Calculated properties

TiNiPb [F-43m], on the lattice of TiPtPb by LDA → Hill shear modulus 39.31 GPa, VRH Young's modulus 97.57 GPa, c11 122.4 GPa, c12 33.05 GPa, c44 36.09 GPa
As4SSe5 [C2/m, no. 12] by PET-OMat-S (machine-learned potential) → Hill shear modulus 17.73 GPa, VRH Young's modulus 43.20 GPa, νH 0.218, polycrystalline P-wave velocity 3.187 km s⁻¹, aggregate shear-wave velocity VS 1.913 km s⁻¹, θD from elastic constants 215.7 K
CrSb2O6 [P4_2/mnm, no. 136] by PET-OMat-S (machine-learned potential) → Hill shear modulus 68.69 GPa, VRH Young's modulus 180.5 GPa, c11 201.8 GPa, c12 137.4 GPa, c13 113.9 GPa, c33 347.4 GPa
Ca2VInAl2S8 [P-42m, no. 111] by HSE06 → Hill shear modulus 18.76 GPa, VRH Young's modulus 48.53 GPa, c11 56.66 GPa, c12 27.32 GPa, c13 17.79 GPa, c33 127.6 GPa
CaAu4P2 [Cmmm, no. 65] by PET-MAD-S 1.6 (machine-learned potential) → Hill shear modulus 7.68 GPa, VRH Young's modulus 22.45 GPa, νH 0.461, polycrystalline P-wave velocity 3.058 km s⁻¹, aggregate shear-wave velocity VS 0.820 km s⁻¹, θD from elastic constants 105.4 K
RuCo2CuRh2Al6 [Pmm2, no. 25] by PET-OMat-S (machine-learned potential) → Hill shear modulus 84.74 GPa, VRH Young's modulus 217.9 GPa, νH 0.286, polycrystalline P-wave velocity 6.366 km s⁻¹, aggregate shear-wave velocity VS 3.485 km s⁻¹, θD from elastic constants 493.4 K
antiperovskite Sc3TlC by r²SCAN → Hill shear modulus 89.01 GPa, VRH Young's modulus 208.0 GPa, c11 229.2 GPa, c12 42.09 GPa, c44 86.10 GPa, νH 0.168
TiWPt2Al4 [Pmm2, no. 25] by PET-MAD-S 1.6 (machine-learned potential) → Hill shear modulus 75.09 GPa, VRH Young's modulus 195.1 GPa, νH 0.299, polycrystalline P-wave velocity 5.124 km s⁻¹, aggregate shear-wave velocity VS 2.744 km s⁻¹, θD from elastic constants 368.4 K
NpB6 [P4/mmm, no. 123] by PBEsol → Hill shear modulus 101.3 GPa, VRH Young's modulus 256.3 GPa, c11 509.6 GPa, c12 22.49 GPa, c13 16.86 GPa, c33 505.6 GPa
Hf3Pb [Cmcm] by SevenNet-0 (machine-learned potential) (remark: doubtful) → Hill shear modulus 17.21 GPa, VRH Young's modulus 49.00 GPa, νH 0.423, polycrystalline P-wave velocity 3.077 km s⁻¹, aggregate shear-wave velocity VS 1.121 km s⁻¹, θD from elastic constants 134.2 K
ScRh4In3 [R-3m, no. 166] by MACE-MPA-0 (machine-learned potential) → Hill shear modulus 51.07 GPa, VRH Young's modulus 136.8 GPa, c11 230.9 GPa, c12 104.6 GPa, c13 88.29 GPa, c33 253.7 GPa
Co2Cu2Ni3 [R3m, no. 160] by EAM (force field) → Hill shear modulus 70.60 GPa, VRH Young's modulus 183.9 GPa, c11 279.2 GPa, c12 109.4 GPa, c13 83.02 GPa, c33 286.5 GPa
Ag7Al3 [C2/m, no. 12] by SevenNet-l3i5 (machine-learned potential) → Hill shear modulus 14.47 GPa, VRH Young's modulus 41.21 GPa, νH 0.424, polycrystalline P-wave velocity 3.682 km s⁻¹, aggregate shear-wave velocity VS 1.339 km s⁻¹, θD from elastic constants 175.4 K
BaSeP2O8 [C2/m, no. 12] by MACE-MPA-0 (machine-learned potential) → Hill shear modulus 36.00 GPa, VRH Young's modulus 91.35 GPa, νH 0.269, polycrystalline P-wave velocity 5.441 km s⁻¹, aggregate shear-wave velocity VS 3.060 km s⁻¹, θD from elastic constants 414.6 K
SrZrSO6 [P312, no. 149] by PET-OMat-S (machine-learned potential) → Hill shear modulus 45.92 GPa, VRH Young's modulus 119.7 GPa, c11 237.8 GPa, c12 124.8 GPa, c13 43.08 GPa, c33 113.9 GPa
ZnIn2SnN4 [Pm, no. 6] by PET-OMAD-S (machine-learned potential) → Hill shear modulus 55.04 GPa, VRH Young's modulus 145.1 GPa, νH 0.318, polycrystalline P-wave velocity 5.541 km s⁻¹, aggregate shear-wave velocity VS 2.863 km s⁻¹, θD from elastic constants 391.2 K
AuSnBi [P-43m, no. 215] by PET-OMat-S (machine-learned potential) → Hill shear modulus 7.79 GPa, VRH Young's modulus 22.50 GPa, c11 88.38 GPa, c12 55.39 GPa, c44 4.47 GPa, νH 0.444
InGa2Al2P5 [I-4m2, no. 119] by GFN1-xTB (tight binding) → Hill shear modulus 35.67 GPa, VRH Young's modulus 91.73 GPa, c11 124.7 GPa, c12 33.28 GPa, c13 55.96 GPa, c33 102.3 GPa
C7Cl5N [Pc] by rVV10 → Hill shear modulus 4.71 GPa, VRH Young's modulus 12.56 GPa, νH 0.334
Ta4SnC2As [P-6m2] by PET-OMat-S (machine-learned potential) → Hill shear modulus 98.75 GPa, VRH Young's modulus 250.7 GPa, c11 292.1 GPa, c12 93.93 GPa, c13 135.8 GPa, c33 328.4 GPa
Ag2AlBSe4 [I-4, no. 82] by SevenNet-l3i5 (machine-learned potential) → Hill shear modulus 16.06 GPa, VRH Young's modulus 44.10 GPa, c11 80.29 GPa, c12 51.69 GPa, c13 48.63 GPa, c33 65.03 GPa
CoSi [C2/m, no. 12] by PET-OMAD-S (machine-learned potential) → Hill shear modulus 104.7 GPa, VRH Young's modulus 268.2 GPa, νH 0.282, polycrystalline P-wave velocity 7.381 km s⁻¹, aggregate shear-wave velocity VS 4.070 km s⁻¹, θD from elastic constants 599.4 K; vs experiment: CoSi (P213): Debye temperature 625 K (single crystal, from elastic constants, from measured low-temperature elastic constants)
Ti5In3 [Cmmm, no. 65], using the Ti5Mg3 cell parameters by PET-MAD-S 1.6 (machine-learned potential) → Hill shear modulus 39.38 GPa, VRH Young's modulus 103.7 GPa, νH 0.317, polycrystalline P-wave velocity 4.738 km s⁻¹, aggregate shear-wave velocity VS 2.454 km s⁻¹, θD from elastic constants 309.1 K
ZrCr6Ge6 [P6/mmm, no. 191] by PET-OMat-S (machine-learned potential) → Hill shear modulus 102.1 GPa, VRH Young's modulus 252.2 GPa, c11 276.5 GPa, c12 88.89 GPa, c13 88.90 GPa, c33 350.5 GPa
CeIn2 [Cmmm] by SevenNet-l3i5 (machine-learned potential) → Hill shear modulus 13.93 GPa, VRH Young's modulus 37.88 GPa, νH 0.360, polycrystalline P-wave velocity 2.854 km s⁻¹, aggregate shear-wave velocity VS 1.335 km s⁻¹, θD from elastic constants 150.7 K
AgAlSnO4 [I-4, no. 82] by MACE-MPA-0 (machine-learned potential) → Hill shear modulus 16.11 GPa, VRH Young's modulus 43.00 GPa, c11 66.21 GPa, c12 25.54 GPa, c13 36.53 GPa, c33 61.06 GPa
Ru21B6Sn2 [Fm-3m, no. 225] by MACE-MPA-0 (machine-learned potential) → Hill shear modulus 109.1 GPa, VRH Young's modulus 291.1 GPa, c11 433.1 GPa, c12 221.7 GPa, c44 111.4 GPa, νH 0.334
LaRu2Ge [Cmcm] by PET-MAD-S 1.6 (machine-learned potential) → Hill shear modulus 40.45 GPa, VRH Young's modulus 109.0 GPa, νH 0.347, polycrystalline P-wave velocity 4.468 km s⁻¹, aggregate shear-wave velocity VS 2.161 km s⁻¹, θD from elastic constants 267.2 K
Zr2TiAg3 [P4/mmm, no. 123] by SevenNet-l3i5 (machine-learned potential) → Hill shear modulus 34.51 GPa, VRH Young's modulus 93.76 GPa, c11 145.2 GPa, c12 68.78 GPa, c13 108.8 GPa, c33 162.2 GPa
RuNi3Cu4 [P-4m2] by LDA (remark: doubtful) → Hill shear modulus 80.66 GPa, VRH Young's modulus 216.8 GPa, c11 292.9 GPa, c12 196.5 GPa, c13 204.2 GPa, c33 287.4 GPa
MgAg2SiS2Se2 [C2, no. 5] by PBEsol → Hill shear modulus 16.12 GPa, VRH Young's modulus 44.42 GPa, νH 0.378, polycrystalline P-wave velocity 4.282 km s⁻¹, aggregate shear-wave velocity VS 1.897 km s⁻¹
AuIn3P2Te2 [P-4m2, no. 115] by r²SCAN → Hill shear modulus 22.10 GPa, VRH Young's modulus 58.71 GPa, c11 90.24 GPa, c12 32.50 GPa, c13 47.56 GPa, c33 77.95 GPa